r2SCAN meta-GGA run on tetragonal Rh2FeSb (I4/mmm) finished: volume = 14.9 Å³ per atom
r2SCAN meta-GGA run on tetragonal CoAlSi (I4/mmm) finished: bulk modulus = 155 GPa
r²SCAN+D4 run on rhombohedral As4O3S3 (R-3) finished: density = 3.30 g/cm³, energy above competing phases = 87 meV/atom
r2SCAN meta-GGA run on triclinic Ag2RuO2(AsO4) (P-1) finished: volume = 13.6 Å³ per atom
HSEsol run on orthorhombic BaYAgTe3 (Cmcm) finished: magnetic moment = 0.00 μB per atom
r²SCAN+rVV10 run on rhombohedral KY(CO3)2 (potassium yttrium carbonate) (R-3) finished: magnetic moment = 0.00 μB per atom
DFT (PBE) run on A-site-ordered perovskite AgCu3V4O12 finished: largest atomic moment = 0.13 μB, magnetisation = 0.00 T, size of the spin polarisation at Fermi level = 35 %, lead of parallel spins over the best other order = 0.0 meV per magnetic atom
r²SCAN+U run on rhombohedral NiCoF6 (R-3) finished: largest atomic moment = 1.71 μB, magnetisation = 0.40 T, lead of parallel spins over the best other order = 13 meV per magnetic atom
r2SCAN meta-GGA run on orthorhombic Ag2CdO4 (Pbcm) finished: volume = 12.7 Å³ per atom
r²SCAN+rVV10 run on KAuTe (P63/mmc) finished: volume = 30.4 Å³ per atom; vs expt.: volume = 30.36 Å³/atom (diffraction)
r²SCAN+rVV10 run on BaPbP2Se6 (P-1) finished: density = 5.31 g/cm³, energy above competing phases = 10 meV/atom, cohesive energy = 3.67 eV/atom
r2SCAN meta-GGA run on orthorhombic LuHf2TaO8 (Cmc2_1) finished: magnetic moment = 0.00 μB per atom